Computed values

When WMo2Hf3C3N3 (space group P31m) is calculated with GGA-PBE (remark: doubtful: it includes the strain energy of another functional's geometry), the energy of mixing ΔE_mix (reference states: HfMoCN and HfWCN, both in space group P3m1) is -1.495 meV/atom.
When a neutral aluminum antisite on the ruthenium site in L21 AlRu2Nb (32-atom host supercell) is calculated with GGA-PBEsol (remark: doubtful), the near-Fermi-level density of states (DOS, window half-width ≈ 0.4 eV) is 0.189 states/eV per atom.
When CoIrGe2 (space group P21) is calculated with GGA-PBEsol, the cell length a is 4.733 Å, the unit-cell parameter b is 4.736 Å, the cell length c is 4.786 Å, the mass density is 12.27 g/cm3, the average nearest-neighbour interatomic distance is 2.388 Å and the conventional unit cell angle β is 90.34 degrees.
We ran r²SCAN on the (0001) surface of hexagonal sodium bismuthide (space group P63/mmc) (11.2 Å thick layer) and found that its average nearest-neighbour interatomic distance is 3.242 Å, its extent of the slab's atomic coordinates along the surface normal is 8.373 Å and its minimum nearest-neighbour distance is 3.123 Å.
When a neutral S interstitial in rock-salt MgS (space group Fm-3m) (32-atom cell) is calculated with GGA-PBEsol, the displacement d_max of the most displaced host atom is 0.965 Å.
When the (11-20) surface of ordered Cd0.5Zn0.5O (space group R3m) (5.0 Å thick layer) is calculated with PET-OMat-S (machine-learned potential), the surface formation energy is 0.7 J/m2.
We ran SevenNet-l3i5 (machine-learned potential) on a neutral S-on-Se antisite in CdHgSSe (space group R3m) (28-atom cell, from the pure elements) and found that its defect formation enthalpy ΔHf is 0.0 eV.
We ran SevenNet-0 (machine-learned potential) on ordered NaTa0.5Nb0.5O3 (space group R3) and found that its elastic stiffness constant C44 is 40.50 GPa, its highest Γ-point phonon frequency of the simulation cell is 899.4 cm^-1, its isotropic Poisson ratio (VRH) is 0.299, its polycrystalline longitudinal sound velocity is 5.679 km/s, its transverse sound velocity vt of the polycrystalline aggregate is 3.038 km/s and its θD from elastic constants is 436.6 K.
Experimentally, FeTi (Pm-3m) has a Debye temperature of 529 K (CsCl type, Mossbauer lattice temperature from 78-295 K slope, bare Fe atom mass assumed, 57Fe Mossbauer recoil-free fraction). We ran GGA-PBE on FeTi (space group Pm-3m) and found that its isotropic Poisson ratio (VRH) is 0.287, its polycrystalline longitudinal sound velocity is 7.014 km/s, its transverse sound velocity vt of the polycrystalline aggregate is 3.836 km/s and its θD from elastic constants is 542.3 K.
We ran GGA-PBE on a neutral native selenium interstitial in marcasite-type iron diselenide (24-atom host supercell) and found that its calculated gap between the highest occupied and lowest unoccupied levels is 0.000 eV.
When the (100) surface of MgHg2SeTe2 (space group I-4m2) (9.2 Å thick layer) is calculated with rSCAN (remark: doubtful: it includes the strain energy of another functional's geometry), the surface formation energy is 0.2 J/m2.
Measurements on OsP2 (Pnnm) find a formation enthalpy of -33 kcal/mol, or -0.477 eV/atom (298 K). We ran revTPSS on marcasite-type osmium diphosphide and found that its enthalpy of formation is -0.5 eV/atom.
We ran vdW-DF-C09 on ordered In0.25Al0.125Ga0.625As (space group Cm) (remark: doubtful: the gap is so narrow that the bands may be crossed or inverted) and found that its calculated band gap is 0.1 eV.
We ran GGA-PBEsol on Sc3AlN4 (space group C2/m) and found that its cell length a is 10.23 Å, its unit-cell parameter b is 3.092 Å, its cell length c is 5.372 Å, its mass density is 4.317 g/cm3, its average nearest-neighbour interatomic distance is 2.156 Å and its conventional unit cell angle β is 99.57 degrees.
Experiment gives HInO2 (Pmn21) an optical gap of 3.7 eV (at an unstated temperature, by diffuse reflectance, on a powder). We ran HSE06+D3(BJ) on neutral fluorine in an interstitial position in HInO2 (space group Pmn21) (32-atom host supercell) and found that its calculated largest energy gap near the Fermi level is 1.683 eV, its calculated gap between the highest occupied and lowest unoccupied levels is 1.669 eV, its cell spin magnetic moment is 1 Bohr magnetons and its maximum local spin moment is 0.337 Bohr magnetons.
We ran r²SCAN on ordered Ga0.5Al0.5Sb (space group Pmc21) and found that its atomic volume is 29 Å³ per atom.